Simulation summary

Q: What does LDA give for TiNiGe<sub>2</sub> in #31 ((001) in-plane biaxial strain of -0.75%)?
A: The density of states within about 0.2 eV of the Fermi level is 0.398 states/eV per atom, the energy relative to the unstrained cell is 1.160 meV/atom and the mean in-plane stress, positive in tension is -2.008 GPa.

Task: estimate the PBE result for YZnIn in Imma (-1.5% uniaxial strain along [010]).
Answer: density of states within about 0.2 eV of the Fermi level 0.844 states/eV per atom, energy relative to the unstrained cell 1.847 meV/atom and uniaxial stress, positive in tension -1.528 GPa

Q: What does WC give for NbWSe<sub>4</sub> in #65?
A: The density of states within about 0.2 eV of the Fermi level is 0.689 states/eV per atom.

Q: What does WC give for Ir<sub>2</sub>GeSi in #123?
A: The density of states within about 0.2 eV of the Fermi level is 0.484 states/eV per atom and the mean Fermi velocity is 5.973 10⁵ m/s.

Task: estimate the LDA result for ZrCu<sub>2</sub>Ag in #225.
Answer: density of states within about 0.2 eV of the Fermi level 0.753 states/eV per atom and mean Fermi velocity 4.092 10⁵ m/s

Q: What does WC give for Ni<sub>2</sub>InSb in #31 (uniaxial [010] strain of -0.75%)?
A: The density of states within about 0.2 eV of the Fermi level is 0.379 states/eV per atom.

Q: What does LDA give for GeSi<sub>4</sub>C<sub>4</sub>Sn in #44?
A: The density of states within about 0.2 eV of the Fermi level is 0.095 states/eV per atom.

Task: estimate the SCAN result for Mo<sub>2</sub>FeB<sub>2</sub> in #127 (uniaxial [100] strain of -1%).
Answer: density of states within about 0.2 eV of the Fermi level 0.461 states/eV per atom, spin polarisation near the Fermi level 0.49 % and largest spin moment on one atom 2.028 μB

Task: estimate the revPBE result for Pt<sub>3</sub>IrAl<sub>4</sub> in #146 (uniaxially strained by +2% along [0001], zero transverse strain).
Answer: density of states within about 0.2 eV of the Fermi level 0.466 states/eV per atom

Q: What does PBE give for YTaS<sub>2</sub> in #166?
A: The density of states within about 0.2 eV of the Fermi level is 0.847 states/eV per atom and the mean Fermi velocity is 3.914 10⁵ m/s.

Q: What does PBEsol give for WN in #194?
A: The density of states within about 0.2 eV of the Fermi level is 0.388 states/eV per atom and the mean Fermi velocity is 8.226 10⁵ m/s.

Task: estimate the SCAN result for LaIrSi3 in I4mm (-1.5% biaxial strain in the (110) plane).
Answer: density of states within about 0.2 eV of the Fermi level 0.303 states/eV per atom

Q: What does PBEsol give for Si3CSn2 in P3m1 (at 8 GPa)?
A: The density of states within about 0.2 eV of the Fermi level is 0.357 states/eV per atom.

Q: What does vdW-DF-C09 give for SiGe in #194?
A: The density of states within about 0.2 eV of the Fermi level is 0.357 states/eV per atom and the mean Fermi velocity is 11.81 10⁵ m/s.

Q: What does SCAN give for Sr<sub>2</sub>ZrNbO<sub>6</sub> in #25 (at the lattice parameters of Sr<sub>2</sub>ZrPbO<sub>6</sub>)?
A: The density of states within about 0.2 eV of the Fermi level is 0.260 states/eV per atom.

Task: estimate the SCAN result for MoB-type WB.
Answer: density of states within about 0.2 eV of the Fermi level 0.277 states/eV per atom

Task: estimate the PBE+D3(BJ) result for GeC<sub>7</sub> in #187 (at the lattice parameters of SiC<sub>7</sub>).
Answer: density of states within about 0.2 eV of the Fermi level 0.053 states/eV per atom

Q: What does rev-vdW-DF2 give for GaTaSe<sub>4</sub> in #10 (uniaxial [001] strain of -1.5%)?
A: The density of states within about 0.2 eV of the Fermi level is 0.268 states/eV per atom, the energy relative to the unstrained cell is 1.190 meV/atom and the uniaxial stress, positive in tension is -1.141 GPa.

Q: What does PBE give for Ni<sub>2</sub>MnIn in #225 ((001) in-plane biaxial strain of -0.8%)?
A: The density of states within about 0.2 eV of the Fermi level is 0.694 states/eV per atom, the mean Fermi velocity is 4.523 10⁵ m/s, the spin polarisation near the Fermi level is -34.79 %, the largest spin moment on one atom is 3.461 μB, the energy relative to the unstrained cell is 0.263 meV/atom and the mean in-plane stress, positive in tension is -0.359 GPa.
Measurements on unstrained Ni2MnIn (Fm-3m) find an ordered moment of 3.7 μB (for Mn, 15 K, XMCD).

Q: What does LDA give for MgZn<sub>5</sub>Sb<sub>4</sub> in #111 (pressure: 1.5 GPa) (remark: doubtful)?
A: The density of states within about 0.2 eV of the Fermi level is 0.203 states/eV per atom.

Q: What does r²SCAN give for Ti<sub>2</sub>PdZn in #123?
A: The density of states within about 0.2 eV of the Fermi level is 1.000 states/eV per atom and the mean Fermi velocity is 2.874 10⁵ m/s.

Q: What does LDA give for Co<sub>2</sub>GaSn in #123 (remark: doubtful: the average over energy may be far from the value at the Fermi level itself, and can even change the other way)?
A: The density of states within about 0.2 eV of the Fermi level is 0.461 states/eV per atom and the spin polarisation near the Fermi level is 7.14 %.

Q: What does r²SCAN give for tetragonal CsO<sub>2</sub> ((001) in-plane biaxial strain of -2.4%)?
A: The density of states within about 0.2 eV of the Fermi level is 2.178 states/eV per atom, the mean Fermi velocity is 0.925 10⁵ m/s, the energy relative to the unstrained cell is 6.382 meV/atom and the mean in-plane stress, positive in tension is -1.687 GPa.

Q: What does LDA give for GaAlBi<sub>2</sub> in #156?
A: The density of states within about 0.2 eV of the Fermi level is 0.046 states/eV per atom.